Computed values

monoclinic CaY2Te4 in P2/m was studied in HSE06, where its formation energy from the elements equals -1.72 eV per atom. 3R-CuCrO2 was studied in r²SCAN+U, where its formation energy from the elements equals -1.76 eV per atom. In the lab, it shows a formation enthalpy of -670.8 kJ/mol (delafossite 3R, powder, 298 K, third-law analysis of literature emf data with measured heat capacity). Within r²SCAN, rhombohedral Pd12Cu6Te in R-3 is found to have a formation energy from the elements of -0.11 eV per atom. orthorhombic Sc9Ni5Ge8 in Immm was studied in r²SCAN, where its formation energy from the elements equals -0.81 eV per atom. Within r²SCAN+U+rVV10, hexagonal FeN3O3Cl in P6_3mc is found to have a formation energy from the elements of -0.14 eV per atom. tetragonal Tc2Al in I4/mmm was studied in r²SCAN, where its formation energy from the elements equals -0.46 eV per atom. Within r²SCAN0, spinel ZnGa2O4 in Fd-3m is found to have a formation energy from the elements of -2.08 eV per atom. Within HSE06, perovskite DyInO3 is found to have a formation energy from the elements of -2.62 eV per atom. Within r²SCAN, In3Se2 in R-3m is found to have a formation energy from the elements of -0.49 eV per atom. Within r²SCAN, rhombohedral AlGeAs in R3m is found to have a formation energy from the elements of -0.36 eV per atom. Within r²SCAN, B20 FeSi is found to have a formation energy from the elements of -0.28 eV per atom. Measurements on FeSi (P213) find a formation enthalpy of -78.5 kJ/mol (at 298 K, by metal solution calorimetry). Within r²SCAN, Ba2CoTeO6 in P-3m1 is found to have a formation energy from the elements of -2.11 eV per atom. Ga2Si2O7 in P-1 was studied in HSE06, where its formation energy from the elements equals -2.45 eV per atom. monoclinic LiLa(CN2)2 in P2_1/m was studied in r²SCAN+rVV10, where its formation energy from the elements equals -0.91 eV per atom. CuHgInTe3 in Cm was studied in HSE06, where its formation energy from the elements equals -0.37 eV per atom. Within PBEsol, monoclinic Li3CaGa2 in C2/m is found to have a formation energy from the elements of -0.29 eV per atom. orthorhombic Ga5As3Te2Se in Pmm2 was studied in r²SCAN+rVV10, where its formation energy from the elements equals -0.45 eV per atom. Within r²SCAN, NaAuSb in F-43m is found to have a formation energy from the elements of -0.36 eV per atom. monoclinic Cs6GaSb3 in P2_1/m was studied in r²SCAN, where its formation energy from the elements equals -0.60 eV per atom. Within r²SCAN, hexagonal Ba2Sn3O8 in P6_3mc is found to have a formation energy from the elements of -2.16 eV per atom. Within r²SCAN, ScZr7 in Immm is found to have a formation energy from the elements of 0.01 eV per atom. orthorhombic Zn5Se4S in Imm2 was studied in r²SCAN+rVV10, where its formation energy from the elements equals -0.85 eV per atom. Within r²SCAN+D4, rhombohedral GeSe is found to have a formation energy from the elements of -0.19 eV per atom. In the lab, GeSe (Pnma) shows a formation enthalpy of -50.3 kJ/mol (298.15 K, fluorine combustion calorimetry). rhombohedral Sb4Te2Se in R-3m was studied in r²SCAN+rVV10, where its formation energy from the elements equals -0.14 eV per atom.